DFT results

formula  space group  system  theory  remark  result  experimental value
O6Pb2SnTi  R3m  -  SevenNet-l3i5 (machine-learned potential)  -  total energy with respect to the Pmm2 structure 8.45 meV per atom  -
Pt3NiGe2Si2  Pm  +1.6% biaxial strain in the (010) plane, other dimensions held  PBE  -  density of electronic states g(E) within roughly 0.2 eV on either side of the Fermi level 0.316 states/eV per atom; strain energy 7.520 meV per atom; average in-plane stress (tensile positive) 4.825 GPa  -
hexagonal GdH3O3  -  -  r2SCAN  -  net magnetic moment μ 1.00 Bohr magnetons per atom  saturation moment per atom 0.9986 μB (powder, in a saturating field, 2 K, SQUID magnetisation)
cubic BaO3Zr  -  +2.4% isotropic strain within the (110) plane  PBE  without LO-TO splitting  highest phonon wavenumber at q = 0 (without LO–TO splitting) 465 cm⁻¹  unstrained BaO3Zr (cubic perovskite, Pm-3m): highest zone-centre phonon 516 cm⁻¹ (single crystal, infrared reflectivity with Kramers-Kronig analysis)
MoSe4W  P-6m2  +2% (0001) biaxial strain, out-of-plane dimension fixed  GLLB-SC  -  electron effective mass m* 0.65 m₀  -
FeNi4  C2/m  +1.6% [100] uniaxial strain  PBE  -  maximum first-shell Fe–neighbour separation r_max 2.530 angstrom; mean transverse normal strain -0.380 %  -
Ta2HfNbCo6Ga2  P3m1  -  MACE-MPA-0 (machine-learned potential)  -  atomic volume 13.5 Å³/atom  -
Ga2NP  R-3m  -  PET-OMAD-S (machine-learned potential)  -  formation energy 0.08 eV/atom  -